DFT results

crystal	space group	case	experiment	functional	remark	result
WMoSe4 (tungsten molybdenum selenide)	No. 187	+3% (0001) biaxial strain	-	PET-MAD-S 1.6+D3(BJ) (machine-learned potential)	without LO-TO splitting	highest phonon wavenumber at q = 0 (without LO–TO splitting) 342 cm^-1
Ga2Al4N3Sb3	P3m1	-	-	r2SCAN+rVV10	-	electronic density of states near the Fermi level (within about 0.4 eV) 0.266 states/eV per atom
LaAlSi2O7	No. 5	-	-	revPBE	-	theoretical band gap Eg 4.85 eV
YGaN2	P3m1	-	-	HSE06	-	theoretical lowest direct bandgap 2.162 eV
ZrGe3Si2N8	No. 6	-	-	PBEsol	-	formation energy from the elements -0.65 eV/atom
Sn5C7Si4	No. 156	-	-	LDA	-	theoretical band gap Eg 0.00 eV
HgCd2S2Se	No. 156	-2.4% (0001) biaxial strain	-	Stillinger-Weber (force field)	-	volume per atom 25.0 Å³/atom
ScSbSeTe2	-	freestanding sheet	-	PBE	-	mean nearest-neighbour (NN) spacing 2.870 angstrom; thickness excluding van der Waals radii 6.920 angstrom; lattice constant a 4.164 angstrom; avg. NN distance at the Sc site (6 neighbors) 2.874 angstrom
palladium thiophosphate (Pd3P2S8)	No. 164	-1.5% (0001) biaxial strain	-	rev-vdW-DF2	-	reciprocal of the direction-averaged inverse hole effective mass 1.105 m0
alpha-CdSO4	Pmn21	+3% biaxial strain in the (001) plane	unstrained CdSO4 (Pmn21): volume 12.12 Å³/atom (diffraction)	PET-OMAD-S (machine-learned potential)	-	volume per atom 12.7 Å³/atom
alpha-chromium sesquioxide	-	-	-	PBE	doubtful	reciprocal of the direction-averaged inverse hole effective mass 2.645 m0
GdYbAl2O6 (gadolinium ytterbium aluminum oxide)	No. 164	-	-	HSE06	4f levels left out	theoretical band gap Eg 5.20 eV
Y3NiAlS7 (yttrium nickel aluminum sulfide)	No. 173	AFM, alternating (0001) planes	-	LDA	doubtful: it includes the strain energy of another functional's geometry	total energy minus that of the run with ferromagnetic starting moments -72.27 meV per Ni atom
GeSiC2	No. 187	-1% [0001] uniaxial strain	-	HSE06@PBE	-	theoretical band gap Eg 2.06 eV
HfRhGe (hafnium rhodium germanide)	No. 189	-	-	r²SCAN	-	electronic density of states near the Fermi level (within about 0.2 eV) 0.573 states/eV per atom
SrCaHf2O6 (strontium calcium hafnium oxide)	No. 99	-	-	PBE	-	theoretical band gap Eg 3.70 eV
KCrF3	Pm-3m	at 4 GPa	-	LDA	-	theoretical band gap Eg 0.00 eV
SnGeO4	Cmmm	-	-	GW (G0W0@PBE)	-	theoretical lowest direct bandgap 2.762 eV
MoTaSi2 (molybdenum tantalum silicide)	No. 166	-	-	PBE	-	volume per atom 16.4 Å³/atom
WSe2	-	sheet, -0.5% biaxial strain in its plane	-	WC	-	theoretical lowest direct bandgap 1.593 eV
Cd3Ge (cadmium germanide)	No. 225	-	-	PW91	doubtful	electronic density of states near the Fermi level (within about 0.2 eV) 0.299 states/eV per atom; mean magnitude of the group velocity on the Fermi surface 8.563 10⁵ m/s
Lu2YAlO6 (lutetium yttrium aluminum oxide)	No. 87	in the unit cell of Lu2ScAlO6	-	PBEsol	doubtful	reciprocal of the direction-averaged inverse hole effective mass 1.689 m0
AlBiO4 (aluminum bismuth oxide)	No. 82	-	-	PBEsol	-	theoretical band gap Eg 1.68 eV
Ba2ZrTiO6 (barium zirconium titanium oxide)	No. 38	+1% (100) biaxial strain	-	rigid-ion Morse (force field)	doubtful	volume per atom 14.0 Å³/atom